Calculations on Gd3Ga5O12 (Ia-3d) with r2SCAN (on a learned potential's structures, which DFT didn't relax again where its forces were small, with any size correction from that potential's own relaxations) yield a migration barrier for interstitial H along the easiest path of 0.518 eV.
Calculations on Clᵢ in monoclinic GeSiTi (C2/c, #15) with DFT-r2SCAN yield a binding energy of one added Cl atom of -3.91 eV, a volume that one added Cl atom takes up of 27.2 Å³ and a change of the cell's net moment with one Cl atom added of 0.00 μB.
With DFT-r2SCAN, we obtain for orthorhombic BaCuLaTe₃ (Pnma, #62) a density of 5.88 g/cm³, an energy above competing phases of -17 meV/atom and a cohesive energy of 4.32 eV/atom.
With DFT-r2SCAN, we obtain for monoclinic AlCdCuS₃ (Cm, #8) a volume of 20.5 Å³ per atom.
With DFT-r2SCAN, we obtain for a (110)-oriented surface of tetragonal BLiO₂ a semilocal electron affinity of -0.76 eV and a semilocal ionisation energy of 7.36 eV.
Calculations on hexagonal Ga₃Lu₅ (P6₃/mcm, #193) (temperature: 1200) with PET-MAD corrected by r2SCAN, by heating in classical dynamics yield a temperature of its mean structure's first change of symmetry in dynamics under a potential corrected by DFT of 112 K.
With DFT-HSE06, we obtain for tetragonal GeO₄Sn (I4₁md, #109) a formation energy of -1.64 eV per atom.
Calculations on AgAlSnS4 (P4322) with r2SCANh yield a net magnetic moment of 0.00 μB per atom.
Calculations on cubic AsPdSe (P2₁3, #198) with DFT-HSE06 yield a computed band gap of 0.00 eV.
With DFT-r2SCAN, we obtain for 2H-AgGaO₂ a volume of 12.0 Å³ per atom. In experiments on AgGaO2 (Pna21), the volume is 13.59 Å³/atom (293 K, diffraction).
With DFT-r2SCAN, we obtain for the (210) surface of HfCuGe (Pnma) (remark: on (210), C next to Hf, H to Cu and Hf) an energy of CH4's fragments side by side in r2SCAN of -0.35 eV.
With DFT-r2SCAN, we obtain for monoclinic Hf₂MgN₃ (C2/m, #12) a computed band gap of 0.00 eV.